W8Hg in I4/mmm | PET-MAD-S 1.6 (machine-learned potential) | volume per atom 16.5 Å³/atom
MnAlPb in I4mm | HISS (remark: doubtful: it relaxed to a cell whose proportions differ from the given one's by over 8%) | volume per atom 21.6 Å³/atom
CuGeP₂ in #122, +2% isotropic strain within the (001) plane | r2SCAN | volume per atom 18.9 Å³/atom
Ba₂Bi₂O₅ in #123 | SCAN+rVV10 | volume per atom 17.8 Å³/atom
Ca3Cu2Ga in P4/mmm | r2SCAN | volume per atom 22.8 Å³/atom
B20 PtAl in P213, +3.6% uniaxial strain along [111] | TPSS | volume per atom 14.8 Å³/atom
MgZnAl in F-43m | HSE06 | volume per atom 19.7 Å³/atom
lithium aluminum disulfide (LiAlS₂) in #194 | PBEsol | volume per atom 19.2 Å³/atom
Li6NBr3 in P-3m1 | HSE06 | volume per atom 16.2 Å³/atom [observed: Li6NBr3 (Fm-3m): volume 17.59 Å³/atom (diffraction)]
Sr3SSe2 in P-3m1, at 1 GPa | r2SCAN | volume per atom 29.1 Å³/atom
Sr₆Te₅Se in #12 | optB88-vdW | volume per atom 36.1 Å³/atom
MgSn2Sb2 in Cmc21 | r2SCAN | volume per atom 29.3 Å³/atom
B2 PdCu | r2SCAN | volume per atom 13.2 Å³/atom [observed: volume 13.34 Å³/atom (diffraction)]
ordered Sn₀.₈Ge₀.₂ in #87 | r2SCAN | volume per atom 25.2 Å³/atom
SrCuPdGa₂ in #119 | LDA | volume per atom 18.7 Å³/atom
CuCl₃ in #12, -3.6% uniaxial deformation along [001] | MACE-MPA-0+D3(BJ) (machine-learned potential) | volume per atom 21.6 Å³/atom
Hg₇S₃SeTe₃ in #160 | HSE06 | volume per atom 30.3 Å³/atom
Cu2HgSnTe2Se2 in Fmm2 | r2SCAN | volume per atom 27.4 Å³/atom
Zr₂Pd₂AlSb in #122 | r2SCAN+rVV10 | volume per atom 20.5 Å³/atom
Ti₂PdNi₃Al₂ in #115 | r2SCAN | volume per atom 13.2 Å³/atom
TiIr5 in Cmmm | HSE06 | volume per atom 14.1 Å³/atom
CrPt₅ in #189 | r2SCAN (remark: not the ground state) | volume per atom 15.1 Å³/atom
PdAu3 in Imm2 | r2SCAN | volume per atom 16.8 Å³/atom
V₂TiSiC₄ in #156, +0.75% uniaxial deformation along [0001] | MACE-MPA-0 (machine-learned potential) | volume per atom 11.7 Å³/atom
3R-molybdenum(IV) selenide, +1.5% uniaxial deformation along [112̄0] | rev-vdW-DF2 | volume per atom 20.7 Å³/atom
ZrPd₂Al in #71 | HSE03 | volume per atom 16.6 Å³/atom
Al₃NP₂ in #186, pressure: 7.5 GPa | r2SCAN+D4 | volume per atom 15.7 Å³/atom
InGaTe2 in P3m1, +1.2% biaxial strain in the (0001) plane | r2SCAN+D3(BJ) | volume per atom 33.6 Å³/atom
Y2AlInO6 in Cm, -1% biaxial strain in the (100) plane | HSE06 | volume per atom 12.6 Å³/atom
ordered Na₀.₅Li₀.₅CaAs₀.₅P₀.₅ in #6, superlattice, 2/2 stacking | r2SCAN+D3(BJ) | volume per atom 24.6 Å³/atom
ordered In₀.₅Ga₀.₅N in #122 | optB86b-vdW | volume per atom 13.5 Å³/atom
caesium hexafluoroosmate(V) (CsOsF₆) in #148 | r2SCAN+D3(BJ)-ATM | volume per atom 17.4 Å³/atom